Simulation summary

## Nb<sub>3</sub>Ru (No. 225), Ti substituting for Nb (Ti<sub>Nb</sub>) (next to 8 Nb), 1/24 substitution
GGA-PBEsol results
substitution energy: 0.04 eV

## BaSc<sub>2</sub>O<sub>4</sub> (No. 141), Lu substituting for Sc (Lu<sub>Sc</sub>), 1/8 substitution
r²SCAN results
substitution energy: -0.10 eV

## Rh<sub>6</sub>CuAl<sub>5</sub>(010) surface (No. 65), 6.3 Å thick layer
HSE results
work function: 4.79 eV

## Al<sub>3</sub>GaP<sub>2</sub>As<sub>2</sub> (No. 2)
GGA-PBEsol results
hole mass (harmonic mean over directions): 0.252 m_e
energy of mixing from Ga2PAs and Al2PAs in the P21/m structure: -5.046 meV/atom

## RuPdGaAl (No. 47)
r²SCAN results
lattice constant a: 3.077 Å
lattice constant b: 4.205 Å
lattice constant c: 4.227 Å

## BaPb<sub>2</sub>Zr<sub>3</sub>O<sub>9</sub> (No. 5)
HSE results
formation energy: -2.88 eV/atom

## barium magnesium fluoride(010) surface (No. 63), 14.4 Å thick layer
HSE results
calculated band gap: 8.70 eV
lab value: bulk BaMgF4 (Cmc21): optical gap = 9.5 eV (absorption onset from transmission and excitation spectra)

## silver permanganate(010) surface (No. 14), 4.2 Å thick layer
GW (G0W0 from PBE) results
calculated band gap: 3.47 eV